First-principles data

Compound	Symmetry	Case	Functional	Remark	Result	lab value
In₂Ga₂AlAs₅	I-4m2	in the unit cell of In₂Ga₂AlSb₅	rev-vdW-DF2	-	calculated bandgap 0.00 eV	-
Sr2NbO4	I4/mmm	at 10 GPa	hybrid DFT (HSE06)	-	volume 13.6 Å^3/atom	-
ordered PtCd₀.₅Zn₀.₅	Pmmm	in the unit cell of Pt₂AgZn	DFT (r2SCAN)	-	electron-phonon coupling strength λ 0.165; electronic MFP λ_e (T = 300 K) 33.33 nm	-
Sc2TiZn	P4/mmm	-	DFT-PBEsol	-	Debye temperature from elastic constants 380.4 K	-
YGaAlAs₃	C222₁	-	hybrid DFT (HSE06)	-	calculated bandgap 1.73 eV	-
Sn₂Ge₃SiN₈	R3m	+0.75% strain applied along the [0001] axis	DFT-PBEsol	-	strain energy 0.755 meV atom⁻¹; axial stress under uniaxial loading (tensile positive) 2.975 GPa	-
BaCaH2O2At2	Cm	-	DFT-PBEsol	-	volume 24.6 Å^3/atom	-
irarsite (IrAsS)	P2₁3	-	DFT (r2SCAN)	-	static dielectric constant 16.9	-
Sc₂GeO₅	Cmc2₁	in the unit cell of Sc₂SiO₅	DFT-PBEsol	-	lowest zone-center optical phonon frequency (negative if imaginary) 69.23 1/cm	-
LaIrIn₅	P4/mmm	-	SCAN	-	formation energy -0.56 eV/atom	-
ReCu₄In	F-43m	-	hybrid DFT (HSE06)	without LO-TO splitting	ω_max(Γ) 345 1/cm	-
BeZn₂CdS₄	P-42m	-	DFT-PBEsol	-	calculated bandgap 2.15 eV	-
Mg₄HgS₂Se₃	R3m	[11-20]–[0001] shear strain: +2.4%	DFT (r2SCAN)	-	strain energy 0.701 meV atom⁻¹; shear stress τ 0.369 GPa	-
V₈Pd	I4/mmm	-	DFT (r2SCAN)	without LO-TO splitting	ω_max(Γ) 332 1/cm	-
InGa₂AlSb₄	I-4	+2% strain applied along the [110] axis	DFT (LDA)	doubtful: the gap is so narrow that the bands may be crossed or inverted	calculated smallest valence-to-conduction band gap at the same k-point 0.016 eV	-
Cs₃Rb₃Au₄I₂	C2/m	-	MS1	-	formation energy -0.70 eV/atom	-
ordered AlP₀.₆As₀.₄	Imm2	-	PBEsol+D3	-	hole conductivity effective mass (directional harmonic mean) 0.332 m_0	-
SrLu₂S₂H₄	I4/mmm	-0.5% strain applied along the [100] axis	hybrid DFT (HSE06)	-	calculated smallest valence-to-conduction band gap at the same k-point 2.769 eV; strain energy 0.166 meV atom⁻¹; axial stress under uniaxial loading (tensile positive) -0.732 GPa	-
MgScPtRh	F-43m	-	HISS	-	VRH Poisson's ratio 0.348	-
GeMoTe3	R-3	-	rVV10	-	lowest zone-center optical phonon frequency (negative if imaginary) 29.59 1/cm	-
Cs2AsNO6	Pmm2	-	DFT (r2SCAN)	-	mean high-frequency relative permittivity 2.545; long-wavelength index of refraction (isotropic average) 1.595	-
SrC₂-I	-	under biaxial strain of +2.4% in the (110) plane	hybrid DFT (HSE06)	-	unit-cell edge length a 4.142 Å; c-axis lattice parameter 6.957 Å; density 3.108 g/cm^3; mean nearest-neighbour distance 1.787 Å; shortest C–neighbor distance in the first coordination shell 1.255 Å; maximum first-shell C–neighbour separation r_max 1.255 Å	unstrained SrC2 (I4/mmm): a = 4.11 Å, density = 3.26 g/cm³ (X-ray density)
Pt₂AgGa	I4/mmm	-	DFT (r2SCAN)	-	unit-cell edge length a 4.092 Å; c-axis lattice parameter 7.328 Å; density 15.37 g/cm^3; mean nearest-neighbour distance 2.746 Å	-
Sn₂SiSe₆	R-3	in the unit cell of Sn₂GeSe₆	DFT (LDA)	without LO-TO splitting	ω_max(Γ) 353 1/cm	-